First-principles data

Within HSE06, the neutral Sb vacancy in Ra₂MgSb₂ (Ibam) (supercell size: 30 atoms) is found to have a theoretical widest DOS gap near the Fermi level E_F of 0.869 eV and a theoretical electronic gap between occupied and empty levels of 0.000 eV. Within SCAN0, substitutional Cd on the Ga site (site 2 of 2) in hexagonal Ga₂S₃ (substituted fraction x = 1/12) is found to have a theoretical widest DOS gap near the Fermi level E_F of 2.692 eV, a theoretical electronic gap between occupied and empty levels of 2.692 eV, a total magnetic moment per cell of 1 Bohr magnetons and a maximum site-projected spin moment of 0.405 Bohr magnetons. When undoped Ga2S3 (Cc) is measured, the band gap is 3.2 eV. Within HSE06, Ru substituting for Ge in clinopyroxene MgGeO3 (C2/c) (1 in 8) is found to have a theoretical widest DOS gap near the Fermi level E_F of 2.779 eV and a theoretical electronic gap between occupied and empty levels of 2.779 eV. As measured, undoped MgGeO3 (Pbca) has an optical gap of 5.68 eV (polycrystal, 295 K, diffuse reflectance). Na substituting for Ag in AgNCO (Cmcm) (12.5% Na) was studied in r²SCAN+D3(BJ), where its theoretical widest DOS gap near the Fermi level E_F equals 2.620 eV and its theoretical electronic gap between occupied and empty levels equals 2.620 eV. As measured, undoped AgNCO (Cmcm) has an optical gap of 4.0 eV (optical). Within DSH, substitutional Pb on the In site (site 2 of 2) in Zn₃In₂Se₆ (R3) (substituted fraction x = 1/6) is found to have a theoretical widest DOS gap near the Fermi level E_F of 0.713 eV, a total magnetic moment per cell of 1 Bohr magnetons and a maximum site-projected spin moment of 0.143 Bohr magnetons. Within rev-vdW-DF2, Ra₂AsI (R3̄m) is found to have a theoretical widest DOS gap near the Fermi level E_F of 1.144 eV and a theoretical electronic gap between occupied and empty levels of 1.144 eV. Pb substituting for Na (site 2 of 2) in Na2TaBiO6 (R3) (1 in 8) was studied in HSE06 (remark: doubtful), where its theoretical widest DOS gap near the Fermi level E_F equals 1.347 eV. Bi substituting for Te in CsLaTe2 (P63/mmc) (6.25% Bi) was studied in HSE06, where its theoretical widest DOS gap near the Fermi level E_F equals 1.274 eV, its theoretical electronic gap between occupied and empty levels equals 0.000 eV, its total magnetic moment per cell equals 1 Bohr magnetons and its maximum site-projected spin moment equals 0.342 Bohr magnetons. SrSn₂Te₃ (P3̄m1) was studied in HSE06, where its theoretical widest DOS gap near the Fermi level E_F equals 1.073 eV and its theoretical electronic gap between occupied and empty levels equals 1.073 eV. Ge substituting for In in Zn2InAl3O8 (R-3m) (1 in 4) was studied in PBEsol, where its theoretical widest DOS gap near the Fermi level E_F equals 2.655 eV and its theoretical electronic gap between occupied and empty levels equals 0.000 eV. Br substituting for I (site 1 of 2) in a sheet of ZrI2 (1 in 24) was studied in r2SCAN, where its theoretical widest DOS gap near the Fermi level E_F equals 0.513 eV and its theoretical electronic gap between occupied and empty levels equals 0.513 eV. MgBeSn₂As₄ (I4̄) was studied in r²SCAN+rVV10, where its theoretical widest DOS gap near the Fermi level E_F equals 0.885 eV and its theoretical electronic gap between occupied and empty levels equals 0.885 eV. Within HSE06, substitutional P on the Se site (site 3 of 5) in Cd₃Hg₂Se₅ (Cm) (substituted fraction x = 1/15) is found to have a theoretical widest DOS gap near the Fermi level E_F of 0.764 eV and a theoretical electronic gap between occupied and empty levels of 0.000 eV. Substitutional Sb on the Ir site in Cs₂KIrF₆ (Fm3̄m) (substituted fraction x = 1/4) was studied in B1WC, where its theoretical widest DOS gap near the Fermi level E_F equals 4.221 eV and its theoretical electronic gap between occupied and empty levels equals 4.221 eV. The neutral Sb vacancy (site 4 of 5) in In₇P₂Sb₅ (P1) (supercell size: 28 atoms) was studied in HSE06, where its theoretical widest DOS gap near the Fermi level E_F equals 0.282 eV and its theoretical electronic gap between occupied and empty levels equals 0.000 eV. Within HSE06, substitutional Sn on the In site in a sheet of InS (substituted fraction x = 1/18) is found to have a theoretical widest DOS gap near the Fermi level E_F of 1.748 eV and a maximum site-projected spin moment of 0.121 Bohr magnetons. Substitutional Sb on the Se site (next to 1 La, 3 Na and 2 Y) in Na₂LaYSe₄ (P2/m) (substituted fraction x = 1/16) was studied in DD-r²SCANH (remark: doubtful: the run may have ended in a false, metastable or unconverged electronic or spin state), where its theoretical widest DOS gap near the Fermi level E_F equals 1.233 eV and its theoretical electronic gap between occupied and empty levels equals 0.000 eV. zincblende MgSe was studied in PBE0, where its theoretical widest DOS gap near the Fermi level E_F equals 4.360 eV and its theoretical electronic gap between occupied and empty levels equals 4.360 eV. In experiments on it, the band gap is 4.05 eV (zinc blende, 300 K). In₂GaAl₃P₆ (C2) was studied in LDA, where its theoretical widest DOS gap near the Fermi level E_F equals 1.494 eV and its theoretical electronic gap between occupied and empty levels equals 1.494 eV. Substitutional As on the Cu site in delafossite LaCuO₂ (substituted fraction x = 1/8) was studied in B3LYP (remark: doubtful), where its theoretical widest DOS gap near the Fermi level E_F equals 1.859 eV. The neutral Ca vacancy (14-fold site) in Ca₅P₃H (P6₃/mcm) (supercell size: 36 atoms) was studied in HSE06, where its theoretical widest DOS gap near the Fermi level E_F equals 1.369 eV. Within HSE06, Sr2GdNbO6 (P21/c) is found to have a theoretical widest DOS gap near the Fermi level E_F of 4.748 eV, a theoretical electronic gap between occupied and empty levels of 4.748 eV and a maximum site-projected spin moment of 6.916 Bohr magnetons. Within r²SCAN50, a neutral S interstitial in Mo₄S₅Te₃ (Pm) (supercell size: 24 atoms) (remark: doubtful: the cells may be in different spin or electronic states, so their differences needn't come from the stated change) is found to have a theoretical widest DOS gap near the Fermi level E_F of 2.154 eV and a theoretical electronic gap between occupied and empty levels of 2.154 eV. Within r2SCAN, Sn₂PtSe₆ (P3̄1m) is found to have a theoretical widest DOS gap near the Fermi level E_F of 1.100 eV and a theoretical electronic gap between occupied and empty levels of 1.100 eV. A neutral F interstitial in NaSr3Be3B3O9F4 (R3m) (46-atom cell) was studied in r²SCAN+D4, where its theoretical widest DOS gap near the Fermi level E_F equals 5.611 eV and its theoretical electronic gap between occupied and empty levels equals 0.196 eV. Substitutional Te on the P site in Ba₄Au₂AsP (P2/m) (substituted fraction x = 1/4) was studied in r²SCAN+D3(BJ), where its theoretical widest DOS gap near the Fermi level E_F equals 0.792 eV and its theoretical electronic gap between occupied and empty levels equals 0.000 eV. A neutral Br interstitial in FeOBr (P2/c) (supercell size: 24 atoms) was studied in r²SCANh (remark: doubtful: the cell, or its vacuum, may be too small for this result), where its theoretical widest DOS gap near the Fermi level E_F equals 0.690 eV, its theoretical electronic gap between occupied and empty levels equals 0.535 eV and its total magnetic moment per cell equals 1 Bohr magnetons. Within DD-RSH-CAM, substitutional Mg on the Ag site in CsAgTeS₃ (P2₁/c) (substituted fraction x = 1/4) (remark: doubtful) is found to have a theoretical widest DOS gap near the Fermi level E_F of 1.893 eV and a total magnetic moment per cell of 1 Bohr magnetons. Measurements on undoped CsAgTeS3 (β-KAgTeS3 type) find a band gap of 2.4 eV. Within TASK, monoclinic Gd2O3 (C2/m) is found to have a theoretical widest DOS gap near the Fermi level E_F of 4.857 eV and a theoretical electronic gap between occupied and empty levels of 4.857 eV. When Gd2O3 (C2/m) is measured, the optical gap is 5.1 eV (roughly, at an unstated temperature, by electron energy-loss spectroscopy, on a thinned polycrystal). Substitutional Sb on the Si site in CaAl₂SiO₆ (Cc) (substituted fraction x = 1/4) was studied in r²SCAN0 (remark: doubtful), where its theoretical widest DOS gap near the Fermi level E_F equals 2.943 eV. Within vdW-DF, ZnTe (P6₄22) is found to have a theoretical widest DOS gap near the Fermi level E_F of 0.630 eV and a theoretical electronic gap between occupied and empty levels of 0.630 eV. As measured, ZnTe (cubic, F-43m) has a band gap of 2.26 eV (300 K). Within PBEsol, substitutional Te on the Se site (next to 4 Zn) in CdZn₇S₆Se₂ (P1) (substituted fraction x = 1/4) is found to have a theoretical widest DOS gap near the Fermi level E_F of 1.228 eV and a theoretical electronic gap between occupied and empty levels of 1.228 eV.